First-principles data

Measurements on W0.5Mo0.5SSe (alloy, P63/mmc) find an optical gap of 1.74 eV (nanostructure, UV-Vis absorbance). Calculations on an isolated sheet of ordered W0.5Mo0.5SSe in Cm, No. 8 (2 monolayers) with HSE06@PBE yield a computed smallest direct gap of 1.877 eV.
With PBE, we obtain for Li4SiCPN3 in Amm2, No. 38 a computed band gap of 1.48 eV.
With PBEsol, we obtain for Si4Ge3C in P-43m, No. 215 a density of states within about 0.4 eV of the Fermi level of 0.102 states/eV per atom.
In the lab, GaAl3N4 (alloy, P63mc) shows a band gap of 5.2 eV (film, doped, 295 K, photoluminescence). With HSE06, we obtain for GaAl3N4 in P-43m a computed widest gap near the Fermi level of 4.642 eV and a computed gap between filled and empty levels of 4.642 eV.
Calculations on an isolated sheet of MoSeTe in P-3m1, No. 164 (1 monolayer) with HSE06@PBE (remark: doubtful) yield an electron affinity of 3.78 eV.
Calculations on a (11-20) film of Zr (about 8 Å thick, with Nb for the outermost Zr) with WC yield a work function of 3.67 eV.
Calculations on the (111) surface of Cs2TaCl6 in Fm-3m (18.4 Å film) with PBE yield a mean distance to the nearest neighbour of 2.711 Å, a distance between the film's outermost nuclei of 15.12 Å and a shortest distance between two atoms of 2.416 Å.
Calculations on NiRu3Y2 in R-3m, No. 166 with PBEsol yield a lattice constant a of 5.180 Å and a lattice constant c of 12.85 Å.
Calculations on Sc2PtCdZn2 in Amm2 with PBE (remark: doubtful: it includes the strain energy of another functional's geometry) yield a formation energy of -0.51 eV per atom.
With PBEsol, we obtain for the (11-20) surface of FeCo5 in P-6m2 (7.4 Å film) (remark: doubtful) a spin polarisation near the Fermi level of -65.65 %.
With PBEsol, we obtain for a (110)-oriented chalcopyrite copper gallium diselenide surface (7.9 Å thin film) a surface energy of 0.44 J/m².
With PBEsol, we obtain for a neutral Br interstitial in Sr2H2ClBr in P4mm (24-atom cell) a net spin moment of the cell of 1 μB.
Calculations on BiNbAg4Na2Te8 in Amm2, No. 38 with PBEsol yield a density of 5.533 g/cm³, a mean distance to the nearest neighbour of 2.736 Å, a lattice constant a of 9.582 Å, a lattice constant b of 9.604 Å, a lattice constant c of 11.74 Å and a mean distance from Nb to its 4 nearest neighbours of 2.608 Å.
Calculations on SnMnSrBaO6 in P3m1, No. 156 with PBE (remark: doubtful: the cell and its end members may not have kept one structure) yield an energy of mixing from Ba2MnSnO6 and Sr2MnSnO6 in the P-3m1 structure of 4.956 meV/atom.
With PBEsol, we obtain for P incorporated on the Te sublattice (P_Te) in ordered WSe1.5Te0.5 in P3m1, No. 156 (1/4 substitution) (remark: doubtful: it includes the strain energy of another functional's geometry) a substitution energy of -0.07 eV.
With PBE, we obtain for a (010)-oriented NiCoGeSi surface in Pmc21, No. 26 (17.2 Å thin film) (remark: doubtful: it includes the strain energy of another functional's geometry) a surface energy of 2.17 J/m².
Calculations on HfWN2 in P-6m2 with PET-OMat-S (machine-learned potential) yield a shear modulus (Hill average) of 190.1 GPa, a Young's modulus (Hill average) of 472.6 GPa, an elastic constant C11 of 561.0 GPa, an elastic constant C12 of 146.6 GPa, an elastic constant C13 of 185.5 GPa and an elastic constant C33 of 608.5 GPa.
With rVV10, we obtain for an isolated sheet of Ge2NBr in Pmn21, No. 31 (2 monolayers) an electron affinity of 4.61 eV.
Calculations on a sheet of AlOCl in Pmmn (1 layer) with PBE+D3(BJ) yield a computed smallest direct gap of 6.092 eV.
Calculations on a (100)-oriented monoclinic GaInO3 surface in C2/m, No. 12 (12.7 Å thin film) with PBEsol yield an electron affinity of 4.94 eV.
With MACE-MPA-0 (machine-learned potential), we obtain for a (010)-oriented GeCSi6 surface in Cm, No. 8 (5.5 Å thin film) a surface energy of 1.05 J/m².
With PBE+D3(BJ), we obtain for an isolated sheet of Janus PtSSe in P3m1, No. 156 (3 monolayers) (remark: doubtful) a density of states within about 0.2 eV of the Fermi level of 0.149 states/eV per atom.
As measured, bulk MgSiP2 (chalcopyrite, I-42d) has a band gap of 2.34 eV (UV-vis-NIR transmittance). With HSE06, we obtain for the (010) surface of MgSiP2 in Pna21 (8.1 Å film) a computed smallest direct gap of 2.412 eV.
Calculations on Mo incorporated on the Ta sublattice (Mo_Ta) in TaAu3S2Te2 in Cmm2, No. 35 (at a (010) biaxial strain of -0.8% (ordered structure's axes), site fraction 1/4) with PBE yield a computed widest gap near the Fermi level of 0.758 eV and a computed gap between filled and empty levels of 0.000 eV.
Calculations on Ca2SeSO6 in Pmn21, No. 31 with MACE-MPA-0 (machine-learned potential) yield a shear modulus (Hill average) of 27.26 GPa, a Young's modulus (Hill average) of 71.48 GPa, a highest zone-centre vibration of the computed cell of 875.6 cm⁻¹, an energy of mixing from CaSeO3 and CaSO3 in the Pnma structure of 8.469 meV/atom, a Poisson's ratio (Hill average) of 0.311 and a longitudinal speed of sound in a polycrystal of 5.528 km/s.
Measurements on undoped CoGa2O4 (spinel, Fd-3m) find an optical gap of 3.55 eV (single crystal, ellipsometry). Calculations on a neutral Ga-site vacancy (V_Ga) in CoGa2O4 (cobalt gallate) in Fd-3m, No. 227 (supercell size: 28 atoms) with HSE06 (remark: doubtful) yield a computed widest gap near the Fermi level of 0.975 eV, a net spin moment of the cell of 0.000 μB and a largest spin moment on one atom of 3.057 μB.
With PBE, we obtain for a (100)-oriented Co2FeWP2 surface in Pmn21, No. 31 (5.4 Å thin film) a computed band gap of 0.00 eV.
With r2SCAN, we obtain for a neutral La interstitial (La_i) in LaAsTe in Pnma, No. 62 (24-atom supercell, elemental reference states) (remark: doubtful: it includes the strain energy of another functional's geometry) a formation energy of 2.76 eV.
Calculations on a neutral Ga interstitial (Ga_i) in ordered In0.25Ga0.75Te0.5Se0.5 in P3m1, No. 156 (32-atom supercell, elemental reference states) with PBE+D3 (remark: doubtful: it includes the strain energy of another functional's geometry) yield a formation energy of 1.31 eV.
With revPBE, we obtain for Ti3CN2 in P-3m1, No. 164 (remark: doubtful: it includes the strain energy of another functional's geometry) a formation energy of -1.50 eV per atom.
Calculations on an isolated sheet of H2NiO2 in P-3m1, No. 164 (2 monolayers) with rev-vdW-DF2 yield a cleavage energy of 0.55 J/m².
Calculations on the (010) surface of lautite (CuAsS) in Pnma (3.8 Å film) with PBE yield a mean distance to the nearest neighbour of 2.227 Å, a distance between the film's outermost nuclei of 2.138 Å and a shortest distance between two atoms of 2.205 Å.